Calculated properties

compound	space group	case	experimental value	theory	remark	result
Ba3CaTa2O9	P-3m1	S substituting for O (next to 1 Ta), 11.1% S	-	LDA	-	calculated widest gap in the density of states around EF 2.420 eV; calculated HOMO-LUMO energy gap ΔEHL 2.420 eV
Sr2Cu4AlGe3	#21	substitutional palladium on the copper site (site 3 of 3), 1-in-12 replacement	-	SOGGA	-	DOS near EF (about ±0.4 eV) 0.423 states/eV per atom
ordered RbPt2Se1.5S1.5	#1	-	-	PET-OMat-S+D3(BJ) (machine-learned potential)	-	formation enthalpy -0.65 eV atom⁻¹
Sc4Ru3Co	I4/mmm	-	-	PBEsol	-	volume per atom 15.6 Å³ per atom
Sr3STeSe	P2/m	-	-	mTASK	doubtful	effective mass of electrons 0.39 m_0
ordered LaZnSi0.25Ge0.75	#5	-	-	PBEsol	-	formation enthalpy -0.67 eV atom⁻¹
(100) BaVN3 surface	#63	6.4 Å thick	-	r2SCAN	-	magnetization M 0.15 μB/atom
(110) rocksalt GaN surface	-	10.5 Å thick	bulk GaN (wurtzite, P63mc): band gap 3.4 eV (optical)	HSE12	-	calculated Eg^dir 1.176 eV
SrPtGa3	I4mm	Ag substituting for Pt, 1 in 5	-	SG4	-	DOS near EF (about ±0.4 eV) 0.420 states/eV per atom
La6CoZn2	#189	substitutional copper on the zinc site, 1-in-6 replacement	-	PBEsol	-	ΔE_sub 0.38 eV
(001) BaTiO3 surface	#15	8.9 Å thick	-	PBEsol	-	surface energy σ 0.66 J/m²
(100) ordered Mg0.4Cd0.6Se0.4Te0.6 surface	#119	8.9 Å thick	-	HSE06	-	electron affinity (EA) 3.72 eV
BaLa2Co	#164	-	-	HSE06	-	DOS near EF (about ±0.2 eV) 0.889 states/eV per atom; mean Fermi velocity ⟨vF⟩ 3.080 10⁵ m/s
ordered NbW0.5Mo0.5	#216	neutral missing niobium atom (next to 4 Nb and 4 W), 32 atoms per supercell, pure elements as reference	-	r2SCAN	-	E_form 3.49 eV
(010) Mg2PdAu6 surface	#12	5.9 Å thick	-	HSE06	doubtful: it includes the strain energy of another functional's geometry	surface energy σ 1.16 J/m²
YZnFeO6	#149	-	-	PBEsol	-	formation enthalpy -1.57 eV atom⁻¹
stishovite (SiO2)	P42/mnm	(101) surface, 9.0 Å film	SiO2 (phase not stated): mean surface energy 0.287 J/m²	r2SCAN	-	surface energy σ 2.17 J/m²
ScZr4TiSi4	#83	substitutional gallium on the silicon site, 1-in-16 replacement	-	PET-OMat-S (machine-learned potential)	-	ΔE_sub 0.81 eV
In2AlSb3	#1	-	-	WC	-	DOS near EF (about ±0.4 eV) 0.389 states/eV per atom
YMnVSi2	I-4m2	neutral Mn-on-V antisite, 25-atom cell	-	LDA	doubtful	DOS near EF (about ±0.4 eV) 0.676 states/eV per atom; spin polarization P close to the Fermi level -7.47 %; total spin moment per cell 9.333 μ_B; maximum spin magnetic moment on a single atom 2.826 μ_B
CoS2Cl2	#12	substitutional selenium on the sulfur site (3-fold site), 1-in-12 replacement	-	r2SCAN	-	lattice parameter a 5.879 Å; unit-cell parameter b 10.18 Å; lattice constant c 7.480 Å; average distance from the dopant site to its 3 nearest neighbors 2.282 Å; ΔV_atom/V_atom 1.368 %
PbO2	#62	-	PbO2 (β, P42/mnm): optical gap 1.7 eV	MS0	-	calculated band-gap energy 0.00 eV
Ag4Al5	P-1	(100) surface, 16.1 Å film	-	HSE06	-	calculated band-gap energy 0.00 eV
NbVNi6	P-6m2	-	-	HSE06	-	K0 232 GPa
CdAs2	I4122	Ca substituting for Cd, 1 in 16	undoped CdAs2 (I4122): band gap 1.0 eV (298 K)	DD-RSH-CAM	-	calculated widest gap in the density of states around EF 1.017 eV; calculated HOMO-LUMO energy gap ΔEHL 1.017 eV
Lu2AuCu	#26	-	-	PET-OMat-S (machine-learned potential)	-	volume per atom 21.3 Å³ per atom
Ba2YS3	P-3m1	(11-20) surface, 12.5 Å film	-	HSE06	-	vacuum work function 1.75 eV
TaSn3TeS5Se2	#6	-	-	rev-vdW-DF2	-	volume per atom 24.9 Å³ per atom
(110) ScTi2Ru3 surface	#123	8.7 Å thick	-	HISS	doubtful: it includes the strain energy of another functional's geometry	surface energy σ 2.89 J/m²
ordered Cd0.2Hg0.6Zn0.2Se	#44	neutral missing mercury atom (site 1 of 3), 30 atoms per supercell, pure elements as reference	-	r2SCAN	-	E_form 2.41 eV
(11-20) TiNb2N3 surface	#187	7.3 Å thick	-	PBEsol	-	vacuum work function 4.06 eV
AcRhH6	#166	substitutional nickel on the rhodium site, 1-in-4 replacement	-	PBEsol	doubtful	total spin moment per cell 0.436 μ_B; maximum spin magnetic moment on a single atom 0.113 μ_B